DFT results

compound & symmetry & system & lab value & method & remark & result \\
\hline
InScO2 & P63/mmc & - & - & MACE-MPA-0 (machine-learned potential) & - & elastic stiffness constant C44 29.81 GPa \\
α-CsCl & - & under biaxial strain of +1% in the (111) plane & - & revPBE+D3 & - & strain energy 0.839 meV atom⁻¹; average in-plane normal stress (+ tensile, − compressive) 0.334 GPa \\
Ti2SSe3 & - & sheet & - & PBEsol & - & direction-averaged hole mass m_h (harmonic mean) 0.372 m0 \\
4H-SnS2 & - & under biaxial strain of -0.8% in the (0001) plane & unstrained SnS2 (4-layer polytype, P63mc): band gap 2.22 eV (optical absorption) & GW (G0W0 from PBE) & doubtful: the step to a band edge, which was taken from another method's bands, may not hold here & theoretical energy band gap 1.9 eV \\
LiBGeO4 & I-4 & +1.5% shear strain between [110] and [001] & - & MACE-MPA-0+D3(BJ) (machine-learned potential) & - & strain energy 0.512 meV atom⁻¹; stress in shear 1.078 GPa \\
Sc4Mn7Al & P-3m1 & under uniaxial strain of -1% in the [11-20] direction & - & r2SCAN & - & mean density of states in a window of roughly ±0.4 eV centred on E_F 1.019 states/eV per atom; strain energy 0.697 meV atom⁻¹; uniaxial stress (+ tensile, − compressive) -1.537 GPa \\
ordered Si0.5Ge2.5N4 & Pm & under biaxial strain of -0.75% in the (010) plane & - & r2SCAN & - & cell length a 7.909 Å; b-axis length 3.062 Å; c-axis lattice parameter 7.924 Å; ρ 5.024 g/cm^3; mean nearest-neighbor separation 1.799 Å; shortest Si–neighbor distance in the first coordination shell 1.725 Å \\
MgLaAlO4 & I4mm & - & - & PBEsol & - & theoretical minimum direct band gap 2.666 eV \\
In4TeSeS2 & - & sheet, +2% uniaxial strain in its plane, at right angles to a shortest lattice vector & - & PBE & - & electron effective mass 0.20 m0 \\
Lu4AlNbO10 & Cc & -3.6% biaxial strain in the (100) plane, other dimensions held & - & r2SCAN & doubtful & direction-averaged hole mass m_h (harmonic mean) 3.105 m0 \\
zinc blende BP & F-43m & - & volume 11.68 Å³/atom (diffraction) & PBEsol & - & mean atomic volume 12 Å³/atom \\
ordered Sn0.25Si0.75 & P-4m2 & under uniaxial strain of +1.5% in the [110] direction & - & GFN1-xTB (tight binding) & - & strain energy 1.131 meV atom⁻¹; uniaxial stress (+ tensile, − compressive) 0.993 GPa \\
Ta6CN2 & P312 & under biaxial strain of +1.6% in the (10-10) plane & - & PBE & - & theoretical energy band gap 0.0 eV \\
GeBi4Te7 & P-3m1 & under 4 GPa & - & rev-vdW-DF2 & - & mean atomic volume 31 Å³/atom \\
HfGeSi & Fdd2 & under 1.5 GPa & - & PBE & - & mean atomic volume 17 Å³/atom \\
ordered Ga0.5In0.5N & P4/mmm & - & - & PET-MAD-S 1.6 (machine-learned potential) & - & bulk modulus K 215 GPa \\
Ag2TaNbO6 & R3 & +1% biaxial strain in the (11-20) plane & - & PBE & - & c-axis lattice parameter 14.12 Å; ρ 7.691 g/cm^3; mean nearest-neighbor separation 2.024 Å; shortest O–neighbor distance in the first coordination shell 1.904 Å; longest O–neighbour distance in the first coordination sphere 2.171 Å; ε_⊥ (normal to the (11-20) plane) -1.006 % \\
InFeNP & Pmm2 & under biaxial strain of -3% in the (001) plane & - & r2SCAN & doubtful & mean density of states in a window of roughly ±0.2 eV centred on E_F 0.473 states/eV per atom \\
CoAl3 & P4/mmm & under uniaxial strain of +1.2% in the [100] direction & - & PET-OMat-S (machine-learned potential) & - & mean atomic volume 14 Å³/atom \\
bcc Bi & - & - & Bi (R-3m): volume 35.07 Å³/atom (78 K, diffraction) & rSCAN & - & mean atomic volume 31 Å³/atom \\
CdBiO2Cl & P2_1/m & under uniaxial strain of -0.5% in the [001] direction & - & PBE+D3(BJ) & - & strain energy 0.115 meV atom⁻¹; uniaxial stress (+ tensile, − compressive) -0.325 GPa \\
GeSn2ZnO4 & P4/nmm & - & - & rVV10 & without LO-TO splitting & highest-frequency Γ mode without LO–TO splitting 535 cm⁻¹ \\
TaV6Sn6 & P6/mmm & - & - & PBE & - & cell length a 5.413 Å; c-axis lattice parameter 9.269 Å \\
YScSi2O7 & C2 & shear strain of +3.6% between the [010] and [100] directions & - & LDA & - & theoretical energy band gap 4.8 eV \\